Calculated properties

PBE+D3(BJ) run on trigonal MgSiN2 in P3m1, no. 156 finished: computed direct band gap = 1.607 eV; vs expt.: MgSiN2 (Pna21): smallest direct gap = 6.35 eV (film, optical transmittance)
LDA (VWN) run on CdBiSbTe4, sheet, on the lattice of MnBiSbTe4 finished: computed direct band gap = 0.871 eV
DFT (PBE) run on YAP (YAlO3) finished: computed direct band gap = 5.761 eV
DFT (LDA) run on trigonal Al3P2As in P3m1, no. 156, uniaxial strain ε = +1.5% along [0001] finished: computed direct band gap = 2.443 eV
HSE06@PBE run on rhombohedral MgZnO2 in R3m, no. 160, ε_biax = +0.8% in the (0001) plane finished: computed direct band gap = 3.312 eV; vs expt.: MgZnO2 (alloy, P63mc): band gap = 4.5 eV (film)
HSEsol run on trigonal TiSn2S3Se3 in P3m1, no. 156 (remark: doubtful: the step to a band edge, which was taken from another method's bands, may not hold here) finished: computed direct band gap = 1.021 eV
PW91 run on monoclinic SnGeTe2 in Cm, no. 8, [001], [010] shear strain component = +2.4% finished: computed direct band gap = 0.485 eV
vdW-DF-cx run on orthorhombic TiZr2O6 in Immm, no. 71, at 4 gigapascals finished: computed direct band gap = 1.846 eV
GW (G0W0 from PBEsol) run on wurtzite GaN in P63mc finished: computed direct band gap = 3.156 eV; vs expt.: band gap = 3.39 eV (300 K)
WC run on orthorhombic Sn2GeSiO8 in Cmmm, no. 65, uniaxial strain ε = +2.4% along [001] finished: computed direct band gap = 1.222 eV
PBE0 run on monoclinic HfSi3O8 in C2/m, no. 12, constrained to the TiSi3O8 lattice finished: computed direct band gap = 6.245 eV
HSE06@PBE run on BiInO3 in Pnma, +3% biaxial strain in the (001) plane finished: computed direct band gap = 3.459 eV
HSE06@PBE run on NaLaPb2O6 in I-42m finished: computed direct band gap = 0.812 eV
HSE06@PBE run on Ga3Nb3N8 in Pm, +2% biaxial strain in the (100) plane finished: computed direct band gap = 3.435 eV
HSE06@PBE run on trigonal Si6GeC5 in P31m, no. 157, ε_biax = -2% in the (0001) plane finished: computed direct band gap = 2.024 eV
DFT (LDA) run on cubic ScNiP in F-43m, no. 216 finished: computed direct band gap = 1.484 eV